We ran PET-OMat-S (machine-learned potential) on ordered Sn0.75Ge0.25O2 in Pmmm (+0.75% shear strain between [001] and [010]) and found that its ΔE vs. the undeformed cell is 0.055 meV/atom and its shear stress σ_s is 0.210 GPa.

When a sheet of TaNbO2Se2 is calculated with GGA-PBE, the calculated bandgap energy is 0.0 eV.

We ran GGA-PBEsol on AlLiS2 in R3m (on the lattice of LiAlSe2) and found that its average nearest-neighbor distance ⟨d_NN⟩ is 2.285 Å and its average nearest-neighbor distance at the 4-coordinate S site is 2.457 Å.

We ran WC on MgH4O2Cl2 in C2/m and found that its calculated direct gap E_g,dir is 5.523 eV.

When AgV2SrO6 in Cmmm is calculated with r²SCAN, the net spin moment is 0.1 Bohr magnetons per atom.

When ordered Sn0.75Ge0.25 in C2/c (-3.6% biaxial strain in the (001) plane, other dimensions held) is calculated with MACE-MPA-0 (machine-learned potential), the ΔE vs. the undeformed cell is 25.76 meV/atom and the mean in-plane stress σ_∥ (positive = tensile) is -4.848 GPa.

When ordered Sn0.5Si0.5C in P63mc (P3m1 order with 50% unlike pairs) is calculated with GGA-PBE, the calculated bandgap energy is 1.1 eV.

We ran PBE+D4 on MgZnO2 in Cmmm (started as Cmmm (form 1)) and found that its calculated bandgap energy is 1.9 eV. In the lab, Mg0.5Zn0.5O (alloy) shows a band gap of 4.5 eV (film).

When AuCu3-type In3Sc in Pm-3m is calculated with SevenNet-l3i5 (machine-learned potential), the lowest zone-centre optic mode frequency (negative when imaginary) is 69.92 cm-1.

We ran GFN1-xTB (tight binding) on columbite TiO2 (+1.6% uniaxial strain along [001]) and found that its V/N is 9 Å^3/atom. When unstrained TiO2 (P42/mnm) is measured, the volume is 10.41 Å³/atom (diffraction).

We ran DFT-LDA on GaIn2N3 in P3m1 (remark: doubtful: the gap is so narrow that the bands may be crossed or inverted) and found that its calculated bandgap energy is 0.1 eV.

We ran GGA-PBEsol on SnK2F4 in I4/mmm and found that its effective mass of electrons is 0.93 m_0.

We ran GGA-PBE on RuGe2 in Fm-3m and found that its near-Fermi-level density of states (DOS, window half-width ≈ 0.2 eV) is 0.806 states/eV per atom and its average electron speed at the Fermi level is 4.579 10⁵ m/s.

We ran GGA-PBEsol on ordered Ta0.5Nb0.5Co3 in P4/mmm (+1.6% biaxial strain in the (001) plane, other dimensions held) and found that its near-Fermi-level density of states (DOS, window half-width ≈ 0.2 eV) is 1.051 states/eV per atom and its mean in-plane stress σ_∥ (positive = tensile) is 8.998 GPa.

When 3R-GaSe (+1% biaxial strain in the (0001) plane) is calculated with HSEsol (remark: doubtful: the step to a band edge, which was taken from another method's bands, may not hold here), the calculated direct gap E_g,dir is 1.155 eV. Experimentally, unstrained GaSe (R3m) has a band gap of 2.1 eV (Photoluminescence).

We ran revPBE on Al3NP2 in P3m1 and found that its calculated direct gap E_g,dir is 0.235 eV.